Calculated properties

RbO4I (space group F-43m), at 1.5 gigapascals by GGA-PBEsol → calculated smallest direct gap 1.828 eV
GaSbSeTe2, two-dimensional structure by HSE03 → calculated smallest direct gap 1.366 eV
lithium metaniobate (space group P4/mbm) by GGA-PBEsol → calculated smallest direct gap 2.085 eV [experiment: LiNbO3 (R3c): smallest direct gap = 4.0 eV (single crystal, 298 K, direct transition)]
BaHf2O5 (space group C2/m) by GGA-PBEsol → calculated smallest direct gap 3.789 eV
niobium(III) nitride (space group I41md), under biaxial strain of +2% in the (100) plane, other dimensions fixed by GGA-PBEsol → calculated smallest direct gap 0.520 eV
In2SeS (space group P-6m2) by r2SCAN+D3(BJ) → calculated smallest direct gap 0.816 eV
anatase (titanium(IV) oxide), under biaxial strain of +3% in the (100) plane, other dimensions fixed by HSE → calculated smallest direct gap 3.832 eV [experiment: unstrained TiO2 (anatase, I41/amd): smallest direct gap = 3.98 eV (experiment quoted from earlier work)]
Cd4PTe2Br (space group Pmm2), +2.4% strain applied along the [100] axis by HSE03 → calculated smallest direct gap 0.965 eV
Ge2SeTe, two-dimensional structure, εyy = +2%, other strain components zero, y in-plane and ⊥ shortest lattice vector by PBE0@PBE → calculated smallest direct gap 1.789 eV
Pb2InSbO6 (space group P4/mmm), at the lattice parameters of Pb2GaSbO6 by HSE06@PBE → calculated smallest direct gap 3.387 eV
LiBeAs (space group P63/mmc), on the lattice of LiBeSb by HSE06@PBE → calculated smallest direct gap 2.487 eV
GaAl4P5 (space group I-4) by AM05 → calculated smallest direct gap 2.023 eV
Ga4Sb3As (space group Pmm2) by revTPSS → calculated smallest direct gap 0.188 eV [experiment: GaAs0.25Sb0.75 (alloy, F-43m): band gap = 0.68 eV (polycrystal, 300 K, optical)]
Ga3AlAs3Sb (space group Amm2) by HSE06@PBE → calculated smallest direct gap 0.954 eV
Sn3GeSi2N8 (space group Pm), under biaxial strain of -1% in the (100) plane by LDA → calculated smallest direct gap 1.275 eV
AgBiV4O12 (space group P-1) by PBE+U → calculated smallest direct gap 1.733 eV